DFT-r2SCAN predicts that Mn2AgAl in #123 (spins alternating (001) planes) has a calculated bandgap of 0.0 eV.
DFT-PBE gives Ti6GaPb in #187 (at 4 GPa) a calculated bandgap of 0.0 eV.
When MgTiO3 (geikielite, R-3) at ambient pressure is measured, the band gap is 3.7 eV. PBE0 gives geikielite (MgTiO3) in R-3 (at 9 GPa) a calculated bandgap of 6.1 eV.
In the lab, Ba0.5Sr0.5TiO3 (alloy, Pm-3m) shows an optical gap of 3.2 eV (film, spin-coated at 8000 rpm on Si(100), annealed 850 C, reflectance Tauc plot). GW (G0W0 from PBE) gives BST50 in #123 (+2.4% uniaxial strain along [100]) a calculated bandgap of 3.0 eV.
DFT-HSE06 predicts that InGa2AlAs4 in #8 (+1.5% uniaxial strain along [001], other dimensions held) has a calculated bandgap of 1.4 eV.
Measurements on SrTiO3 (Pm-3m) find a band gap of 3.22 eV (ellipsometry). DFT-HSE06 gives tausonite (STO) a calculated bandgap of 3.3 eV.
DFT-r2SCAN predicts that Ti2MoRu3Si3 in #38 has a calculated bandgap of 0.0 eV.
DFT-PBE predicts that Ir4Ni2Ge3 in #38 has a calculated bandgap of 0.0 eV.
r²SCAN+SOC gives SnSi2Ge3 in Imm2 (+1% uniaxial strain along [001], other dimensions held) a calculated bandgap of 0.5 eV.
DFT-PBE predicts that MgCd2ZnO4 in #156 has a calculated bandgap of 0.4 eV.
DFT-r2SCAN gives YAl3B2N6 in P3m1 a calculated bandgap of 2.6 eV.
AM05 predicts that CsBiO2 in #15 (on the lattice of RbBiO2) has a calculated bandgap of 2.0 eV.
DFT-HSE06 predicts that PbTiN2 in #187 has a calculated bandgap of 0.0 eV.
DFT-HSE06 predicts that Cd4SSe2Te in #156 (+0.5% biaxial strain in the (0001) plane) has a calculated bandgap of 0.7 eV.
HSE06@PBE predicts that In2GaAlN4 in Cm (+2.25% uniaxial strain along [100], other dimensions held) has a calculated bandgap of 1.6 eV.
DFT-PBE gives BaCd2CSe in #156 (+1% biaxial strain in the (0001) plane) a calculated bandgap of 0.0 eV.